DFT results

- FeTaO4 (P2/c): DFT-r2SCAN mass density 7.622 g/cm^3, mean NN distance 1.937 Å, a 4.649 Å, b lattice parameter 5.631 Å, c-axis lattice parameter 5.006 Å, conventional-cell β 90.26 °
- GeTiO4 (P-3m1), P-3m1 order with 62% unlike pairs: DFT-PBEsol mass density 2.263 g/cm^3, mean NN distance 1.752 Å, a 5.739 Å, c-axis lattice parameter 18.98 Å
- NiSb (Fm-3m): DFT-PBE mass density 8.257 g/cm^3, mean NN distance 2.628 Å, a 5.255 Å, d_min(Ni–any atom) 2.628 Å [experiment: NiSb (P63/mmc): density 8.75 g/cm³ (300 K)]
- PbCu4P10 (R3m): DFT-PBEsol mass density 4.695 g/cm^3, mean NN distance 2.239 Å, a 7.288 Å, c-axis lattice parameter 17.79 Å, mean distance between the lead site and the 6 closest atoms 2.908 Å
- BiFe (Cmcm): DFT-PBE (remark: not the ground state) mass density 10.64 g/cm^3, mean NN distance 2.756 Å, a 3.961 Å, b lattice parameter 7.628 Å, c-axis lattice parameter 5.472 Å, mean distance between the bismuth site and the 6 closest atoms 2.781 Å
- Sn2SbAuTe5 (P3m1): DFT-PBEsol mass density 7.683 g/cm^3, mean NN distance 2.977 Å, a 4.273 Å, c-axis lattice parameter 16.32 Å, mean distance between the tin site and the 6 closest atoms 3.088 Å
- W3TiC2 (P6_3/mmc): DFT-PBEsol mass density 13.74 g/cm^3, mean NN distance 2.248 Å, a 3.007 Å, c-axis lattice parameter 19.25 Å, mean distance between the titanium site and the 12 closest atoms 2.945 Å
- Ga2CdS4 (Fd-3m), -1.2% uniaxial strain along [001]: DFT-r2SCAN mass density 4.468 g/cm^3, mean NN distance 2.461 Å, minimum distance from S to its nearest neighbors 2.455 Å, longest center-to-vertex distance in the S coordination polyhedron 2.499 Å, average lateral strain 0.532 % [experiment: unstrained Ga2CdS4 (tetragonal chalcopyrite type, I-4): density 3.97 g/cm³ (directly measured)]
- Ir2N (Fm-3m): DFT-PBEsol mass density 17.66 g/cm^3, mean NN distance 2.300 Å, a 5.311 Å, mean distance between the nitrogen site and the 8 closest atoms 2.300 Å
- Gd2Co2AlAs (P4mm): DFT-PBE mass density 7.828 g/cm^3, mean NN distance 2.599 Å, a 4.091 Å, c-axis lattice parameter 6.772 Å, avg. 1NN shell distance (Gd site) 3.034 Å
- AlLuTa2O8 (P2): DFT-r2SCAN mass density 8.449 g/cm^3, mean NN distance 1.936 Å, a 4.747 Å, b lattice parameter 5.648 Å, c-axis lattice parameter 5.072 Å, conventional-cell β 90.95 °
- WNbMo2 (P2/m): DFT-PBEsol mass density 12.24 g/cm^3, mean NN distance 2.733 Å, a 2.752 Å, b lattice parameter 4.460 Å, c-axis lattice parameter 5.259 Å, conventional-cell β 99.90 °
- face-centered cubic Ta: DFT-PBE mass density 15.96 g/cm^3, mean NN distance 2.986 Å, a 4.222 Å, mean distance between the tantalum site and the 12 closest atoms 2.986 Å [experiment: Ta (Im-3m): density 16600 kg/m³ (at STP)]
- Pb2SSe (R-3m): DFT-r2SCAN mass density 7.782 g/cm^3, mean NN distance 3.019 Å, a 4.296 Å, c-axis lattice parameter 21.05 Å, mean distance between the lead site and the 6 closest atoms 3.038 Å
- TiTaHf2N4 (Cmmm): DFT-PBEsol mass density 12.41 g/cm^3, mean NN distance 2.196 Å, a 6.253 Å, b lattice parameter 8.821 Å, c-axis lattice parameter 3.114 Å, mean distance between the tantalum site and the 6 closest atoms 2.224 Å
- ScYB2N4 (Cm): DFT-r2SCAN mass density 3.587 g/cm^3, mean NN distance 1.661 Å, a 12.12 Å, b lattice parameter 2.857 Å, c-axis lattice parameter 6.380 Å, conventional-cell β 117.6 °
- Sn3CdO4 (Cm): rev-vdW-DF2 mass density 6.694 g/cm^3, mean NN distance 2.160 Å, a 5.148 Å, b lattice parameter 4.570 Å, c-axis lattice parameter 11.40 Å, conventional-cell β 99.86 °
- pyrochlore TaAgO3, +1.2% biaxial strain in the (110) plane: DFT-r2SCAN mass density 7.797 g/cm^3, mean NN distance 2.110 Å, minimum distance from O to its nearest neighbors 1.956 Å, longest center-to-vertex distance in the O coordination polyhedron 1.989 Å, lattice strain Δd/d0 of the (110) planes -0.874 % [experiment: unstrained TaAgO3 (perovskite type): density 9.244 g/cm³ (X-ray cell volume)]
- Al3PAsSb (Cm): DFT-PBE mass density 3.458 g/cm^3, mean NN distance 2.462 Å, a 21.37 Å, b lattice parameter 4.117 Å, c-axis lattice parameter 7.141 Å, conventional-cell β 109.4 °
- rock-salt HfN (Fm-3m): DFT-PBEsol mass density 14.12 g/cm^3, mean NN distance 2.245 Å, a 4.490 Å, d_min(Hf–any atom) 2.245 Å [experiment: density 14 g/cm³ (theoretical density), a = 4.527 Å (powder X-ray diffraction)]
- GaAlP2 (P3m1), P3m1 order with 25% unlike pairs: DFT-PBE mass density 3.158 g/cm^3, mean NN distance 2.381 Å, a 3.884 Å, c-axis lattice parameter 25.55 Å
- SnHg2CaO5 (P3m1): r2SCAN+D3(BJ) mass density 8.967 g/cm^3, mean NN distance 2.304 Å, a 3.433 Å, c-axis lattice parameter 11.61 Å, mean distance between the calcium site and the 6 closest atoms 2.394 Å
- PbGe7 (P3m1): DFT-PBEsol mass density 5.992 g/cm^3, mean NN distance 2.493 Å, a 4.098 Å, c-axis lattice parameter 13.64 Å, mean distance between the lead site and the 4 closest atoms 2.654 Å
- B20 RuGe: DFT (LDA) mass density 10.45 g/cm^3, mean NN distance 2.430 Å, a 4.797 Å, mean distance between the ruthenium site and the 13 closest atoms 2.744 Å [experiment: a = 4.846 Å (FeSi type, x-ray diffraction)]
- Pt6FeMn (P4/mmm): DFT-PBEsol mass density 18.42 g/cm^3, mean NN distance 2.720 Å, a 5.460 Å, c-axis lattice parameter 3.873 Å, mean distance between the platinum site and the 12 closest atoms 2.733 Å
- Hg4SSe3 (Pm): DFT-PBEsol mass density 7.906 g/cm^3, mean NN distance 2.604 Å, a 7.030 Å, b lattice parameter 4.297 Å, c-axis lattice parameter 7.449 Å, conventional-cell β 90.03 °
- Nb2O5 (I4/mmm): DFT (LDA) mass density 3.416 g/cm^3, mean NN distance 1.894 Å, a 5.196 Å, c-axis lattice parameter 9.570 Å, mean distance between the niobium site and the 5 closest atoms 1.902 Å [experiment: Nb2O5 (phase not stated): density 4.55 g/cm³]
- CoTi (Pm-3m): DFT-PBEsol mass density 6.964 g/cm^3, mean NN distance 2.548 Å, a 2.942 Å, mean distance between the titanium site and the 8 closest atoms 2.548 Å [experiment: a = 3 Å (cP2)]
- Pb2CaBaO6 (P4/mmm): DFT-PBEsol mass density 7.482 g/cm^3, mean NN distance 2.292 Å, a 6.003 Å, c-axis lattice parameter 4.236 Å, mean distance between the lead site and the 6 closest atoms 2.122 Å
- CSiO4 (R-3m): DFT-PBE mass density 2.120 g/cm^3, mean NN distance 1.432 Å, a 4.864 Å, c-axis lattice parameter 23.87 Å, mean distance between the carbon site and the 4 closest atoms 1.374 Å
- NbZrPb2O6 (I4mm): DFT-PBE mass density 8.059 g/cm^3, mean NN distance 2.150 Å, a 5.879 Å, c-axis lattice parameter 8.281 Å, mean distance between the niobium site and the 5 closest atoms 2.027 Å
- NiTi2 (Fm-3m): DFT-PBEsol mass density 5.331 g/cm^3, mean NN distance 2.500 Å, a 5.773 Å, mean distance between the titanium site and the 4 closest atoms 2.500 Å